Computed values

[PET-OMAD-S+D3(BJ) (machine-learned potential)] zincblende GeC: average volume per atom = 12 Å3/atom
[r²SCAN] BaCaBeSb2 (space group Cmc21), -1.6% biaxial strain in the (100) plane: average volume per atom = 30 Å3/atom
[r²SCAN] orthorhombic V3MoW (space group No. 63): mean density of states in a window of roughly ±0.4 eV centred on EF = 1.034 states/eV per atom, max. Γ phonon freq. (computed cell) = 298.9 cm-1, ΔE_mix vs. I4/mmm V3W2 and I4/mmm V3Mo2 = 2.743 meV/atom
[EAM (force field)] tetragonal TiCu3 (space group No. 123) (remark: doubtful: it relaxed to a cell whose proportions differ from the given one's by over 8%): average volume per atom = 13 Å3/atom
[HSE] LiRuPdIn (space group F-43m): average volume per atom = 15 Å3/atom
[TASK] orthorhombic BaSrCaAs2 (space group No. 36): direction-averaged hole mass mh (harmonic mean) = 0.744 m₀
[GFN1-xTB (tight binding)] orthorhombic GaO (space group No. 71), at 2 gigapascals (remark: doubtful: it relaxed to a cell whose proportions differ from the given one's by over 8%): average volume per atom = 14 Å3/atom
[OFR2] beta-MoB (space group Cmcm): average volume per atom = 10 Å3/atom [experiment: MoB (I41/amd): volume 10.23 Å³/atom (diffraction)]
[rev-vdW-DF2] Au2In2S3Se (space group C2) (remark: doubtful): direction-averaged hole mass mh (harmonic mean) = 1.435 m₀
[r²SCAN] tetragonal Sc2HfAg (space group No. 123) (remark: doubtful): mean density of states in a window of roughly ±0.2 eV centred on EF = 1.059 states/eV per atom, average electron speed at the Fermi level = 2.748 10⁵ m/s
[GGA-PBEsol] tetragonal CaCdZn2Te4 (space group No. 115): formation energy = -0.6 eV/atom
[TASK] Mn2CoAl (space group F-43m), +3% shear strain between [110] and [001] (remark: doubtful: the run may have ended in a false, metastable or unconverged electronic or spin state): magnetic moment = 2.1 μB/atom [experiment: unstrained Mn2CoAl (F-43m): saturation moment per atom 0.4825 μB (polycrystal, spontaneous magnetisation from isotherms at 2 K up to 10 T)]